L21 AlCo₂Nb by LAK -> density of electronic states g(E) within roughly 0.2 eV on either side of the Fermi level 0.205 states/eV per atom, Fermi-surface average of v_F 4.483 10⁵ m/s, spin polarisation of the electronic states near the Fermi level 96.29 %, largest atomic spin magnetic moment 1.368 μ_B [experiment: ordered moment = 0.67 μB (for Co)]
Ni₄TaHfSi₄ (Cmmm), at 15 GPa by HSE06 -> density of electronic states g(E) within roughly 0.2 eV on either side of the Fermi level 0.326 states/eV per atom
Ga2Al3P3As2 (R3m) by r2SCAN+SOC -> calculated E_g 1.47 eV
ZnBa₂SeO₆ (Fm3̄m) by PBEsol -> formation enthalpy -1.85 eV atom⁻¹
SnInAg₂Sb₂ (R3m) by optB88-vdW -> calculated E_g 0.00 eV
Ca₂SrBa₃S₆ (Cm) by vdW-DF -> calculated E_g 2.46 eV
HgBe₃S₄ (Cmmm) by r²SCAN -> density of electronic states g(E) within roughly 0.2 eV on either side of the Fermi level 0.036 states/eV per atom
W3Cu (Immm) by PBEsol -> dimensionless electron–phonon coupling λ_el-ph 0.619, conduction-electron mean free path at 300 K 4.256 nm
hexagonal gallium(III) sulfide, -1% biaxial strain in the (11-20) plane by PET-OMat-S (machine-learned potential) -> total energy per atom referenced to zero strain 1.158 meV atom⁻¹, mean in-plane stress σ_∥ (positive = tensile) -0.825 GPa
Li6YLuAs4 (C2/m) by PET-MAD-S 1.6+D3(BJ) (machine-learned potential) -> v_t (polycrystal) 3.100 km/s, Debye temperature (elastic) 398.6 K
HfBaN₂ (I4̄2d) by r²SCAN -> volume per atom 19.1 Å³/atom
BiSb₃Te₆ (Cm) by HSE06+D3(BJ) -> calculated minimum direct band gap 0.477 eV [experiment: BiSb3Te6 (alloy, R-3m): band gap = 0.17 eV (FTIR absorption edge)]